Computed values

crystal & space group & system & theory & result & experiment \\
\hline
YI3 & R-3 & - & r²SCAN+rVV10 & G 7 GPa; Young's modulus 18 GPa & - \\
Mg2CdS3 & P-3m1 & - & HSE06 & theoretical electronic band gap 2.7 eV & - \\
Y5CdSi6Te18 & P321 & - & r²SCAN+rVV10 & volume 33 Å³/atom & - \\
YMgAl & P-62m & - & r2SCAN & ρ_calc 3.27 g cm⁻³; energy above the convex hull of competing phases -18 meV per atom; cohesive energy of the solid 3.51 eV per atom; electronic DOS g(EF) 0.16 per eV per atom & - \\
CaAlSi & I41md & - & r2SCAN & ρ_calc 2.40 g cm⁻³; energy above the convex hull of competing phases 13 meV per atom; cohesive energy of the solid 3.89 eV per atom; electronic DOS g(EF) 0.35 per eV per atom & - \\
La4Si4O13 (010) & P-1 & - & r2SCAN & surface formation energy 0.8 J/m^2 & - \\
WSeS & Pnnm & - & HSE06 & theoretical electronic band gap 1.7 eV & WSeS (P3m1): optical gap 1.9 eV (film, 1 layer, 0 K, photoluminescence) \\
Cs2CaSnI6 & P21/c & - & r²SCAN+rVV10 & volume 45 Å³/atom & - \\
Mg4Ta3Mo6Ga2C6 & C2/m & - & r2SCAN & volume 14 Å³/atom & - \\
Pb3Er8Bi5Te24 & Cm & - & r²SCAN+rVV10 & volume 34 Å³/atom & - \\
CsLaRh4Si4 & P4/mmm & - & r2SCAN & E_f -0.8 eV per atom & - \\
Ta17Se4S3 & P4mm & - & r2SCAN & net spin moment 0.0 μB/atom & - \\
CsPd4Se2Cl4 & I-42m & - & r2SCAN & bulk modulus 31 GPa & - \\
Re2GaGe2 & I4/mmm & - & optB86b-vdW & net spin moment 0.0 μB/atom & - \\
InSiO2(AsO4) & C2 & neutral oxygen vacancy, O-rich conditions & HSE06 & E_f 2.2 eV & - \\
Ni3GaN (310) & Pm-3m & non-spin-polarized & r2SCAN & surface formation energy 1.4 J/m^2 & - \\